| crystal | space group | system | theory | remark | result | measured |
|---|---|---|---|---|---|---|
| RhCo | R-3m, No. 166 | 8 GPa | PBE+rVV10L | - | D(E) averaged from about 0.2 eV below to about 0.2 eV above EF 1.516 states/eV per atom; avg. Fermi velocity vF 3.638 10⁵ m/s; near-EF spin polarization -12.95 %; maximum local spin moment 1.666 μB | - |
| ordered Sn0.5Ge0.5Te2 | P-3m1, No. 164 | - | rev-vdW-DF2 | doubtful | D(E) averaged from about 0.2 eV below to about 0.2 eV above EF 0.726 states/eV per atom | - |
| MoC2 | P6_222, No. 180 | - | r2SCAN meta-GGA | - | D(E) averaged from about 0.2 eV below to about 0.2 eV above EF 0.339 states/eV per atom | - |
| Lu3ZrSe4 | Pm-3m, No. 221 | cell parameters taken from Lu3ZrS4 | r2SCAN meta-GGA | doubtful | D(E) averaged from about 0.2 eV below to about 0.2 eV above EF 0.513 states/eV per atom | - |
| ordered NiGe0.5Si0.5 | Pmn2_1, No. 31 | ε_biax = +2% in the (010) plane | PW91 | - | D(E) averaged from about 0.2 eV below to about 0.2 eV above EF 0.293 states/eV per atom | - |
| β1-Cu3Al | - | - | DFT (PBEsol) | - | D(E) averaged from about 0.2 eV below to about 0.2 eV above EF 0.265 states/eV per atom; avg. Fermi velocity vF 11.81 10⁵ m/s; energy relative to the Pmmm phase -28.13 meV atom⁻¹ | - |
| rock-salt TaC | Fm-3m, No. 225 | 3 GPa | r2SCAN meta-GGA | - | D(E) averaged from about 0.2 eV below to about 0.2 eV above EF 0.298 states/eV per atom; avg. Fermi velocity vF 10.13 10⁵ m/s | - |
| Ni2MgSn | Fm-3m | - | WC | - | D(E) averaged from about 0.2 eV below to about 0.2 eV above EF 0.490 states/eV per atom; avg. Fermi velocity vF 6.593 10⁵ m/s | - |
| NbTiS4 | P-6m2 | - | DFT-LDA | - | D(E) averaged from about 0.2 eV below to about 0.2 eV above EF 0.564 states/eV per atom | - |
| Ta2WCN2 | Amm2, No. 38 | - | r2SCAN+rVV10 | - | D(E) averaged from about 0.2 eV below to about 0.2 eV above EF 0.124 states/eV per atom | - |
| HfV2C2Si | P3m1, No. 156 | - | LDA+SOC | - | D(E) averaged from about 0.2 eV below to about 0.2 eV above EF 0.632 states/eV per atom | - |
| Heusler Co2FeSi | - | - | RPBE | doubtful | D(E) averaged from about 0.2 eV below to about 0.2 eV above EF 0.684 states/eV per atom; near-EF spin polarization -47.11 % | - |
| TaNb2WRu2 | P4mm | +1.5% biaxial strain in the (110) plane | TPSS | - | D(E) averaged from about 0.2 eV below to about 0.2 eV above EF 0.859 states/eV per atom | - |
| CaMnBi2 | P4/nmm, No. 129 | - | PW91 | not the ground state | D(E) averaged from about 0.2 eV below to about 0.2 eV above EF 0.695 states/eV per atom; near-EF spin polarization -24.74 %; maximum local spin moment 4.060 μB | ordered moment 3.73 μB (for Mn, 10 K, neutron powder diffraction) |
| ordered Hf0.5Zr0.5B | P4/mmm, No. 123 | cell parameters taken from HfZrC2 | DFT (PBE) | - | D(E) averaged from about 0.2 eV below to about 0.2 eV above EF 0.509 states/eV per atom; avg. Fermi velocity vF 6.937 10⁵ m/s | - |
| ZrTi2N3 | Immm, No. 71 | ε_biax = -3% in the (001) plane | WC | - | D(E) averaged from about 0.2 eV below to about 0.2 eV above EF 0.405 states/eV per atom | - |
| Pt3Se4Te2 | P3m1, No. 156 | ε_biax = -2% in the (0001) plane | DFT-LDA | - | D(E) averaged from about 0.2 eV below to about 0.2 eV above EF 0.346 states/eV per atom | - |
| Ta2Nb2CN3 | P3m1, No. 156 | - | DFT (PBE) | - | D(E) averaged from about 0.2 eV below to about 0.2 eV above EF 0.264 states/eV per atom | - |
| SnIn2S2Te2 | I-4m2, No. 119 | - | DFT-LDA | - | D(E) averaged from about 0.2 eV below to about 0.2 eV above EF 0.269 states/eV per atom | - |
| Sn2Si3CGe4 | R3m, No. 160 | 4 GPa | rev-vdW-DF2 | - | D(E) averaged from about 0.2 eV below to about 0.2 eV above EF 0.151 states/eV per atom | - |
| B1 InSe | - | - | r2SCAN meta-GGA | - | D(E) averaged from about 0.2 eV below to about 0.2 eV above EF 0.480 states/eV per atom; avg. Fermi velocity vF 8.496 10⁵ m/s | - |
| LiIrAl2 | Fm-3m, No. 225 | - | DFT (PBEsol) | - | D(E) averaged from about 0.2 eV below to about 0.2 eV above EF 0.389 states/eV per atom; avg. Fermi velocity vF 7.793 10⁵ m/s; shear modulus (VRH average) 67.36 GPa; Young's modulus E in the Hill approximation 174.9 GPa; C11 186.8 GPa; C12 123.8 GPa | - |
| RuMoN2 | R-3m | - | DFT (PBEsol) | - | D(E) averaged from about 0.2 eV below to about 0.2 eV above EF 0.707 states/eV per atom; avg. Fermi velocity vF 4.647 10⁵ m/s | - |
| Ge5As3 | P4/mmm | P4/mmm order with 42% unlike pairs | r2SCAN meta-GGA | doubtful | D(E) averaged from about 0.2 eV below to about 0.2 eV above EF 0.499 states/eV per atom | - |
| ordered W0.375Mo0.625 | C2, No. 5 | - | LAK | - | D(E) averaged from about 0.2 eV below to about 0.2 eV above EF 0.468 states/eV per atom | - |
| LaPd2Ge2 | I4/mmm, No. 139 | +1% [100] uniaxial strain | r2SCAN meta-GGA | - | D(E) averaged from about 0.2 eV below to about 0.2 eV above EF 0.505 states/eV per atom; energy relative to the unstrained structure 0.635 meV atom⁻¹; σ (uniaxial, tension positive) 1.187 GPa | - |
| In2Te2S | - | 2D sheet | DFT (PBEsol) | - | D(E) averaged from about 0.2 eV below to about 0.2 eV above EF 0.374 states/eV per atom | - |
| ordered Sn0.5Ge0.5 | P6_3/mmc, No. 194 | - | r2SCAN meta-GGA | - | D(E) averaged from about 0.2 eV below to about 0.2 eV above EF 0.450 states/eV per atom; avg. Fermi velocity vF 10.56 10⁵ m/s; shear modulus (VRH average) 18.27 GPa; Young's modulus E in the Hill approximation 49.54 GPa; energy relative to the P-3m1 phase 143.0 meV atom⁻¹; Poisson's ratio (Hill) 0.356 | - |
| Pd5PbSi | R3m, No. 160 | - | DFT (PBEsol) | - | D(E) averaged from about 0.2 eV below to about 0.2 eV above EF 0.502 states/eV per atom | - |
| TaRuIrCo | Pmmm | -1.5% biaxial strain in the (100) plane | revTPSS | - | D(E) averaged from about 0.2 eV below to about 0.2 eV above EF 0.756 states/eV per atom; avg. Fermi velocity vF 4.245 10⁵ m/s | - |
| Pb2LaPS6 | C2/m, No. 12 | - | DFT (PBEsol) | doubtful: the average over energy may be far from the value at the Fermi level itself, and can even change the other way | D(E) averaged from about 0.2 eV below to about 0.2 eV above EF 0.209 states/eV per atom | - |
| dyscrasite (Ag3Sb) | Pmm2, No. 25 | - | DFT (PBEsol) | - | D(E) averaged from about 0.2 eV below to about 0.2 eV above EF 0.288 states/eV per atom; avg. Fermi velocity vF 9.444 10⁵ m/s | - |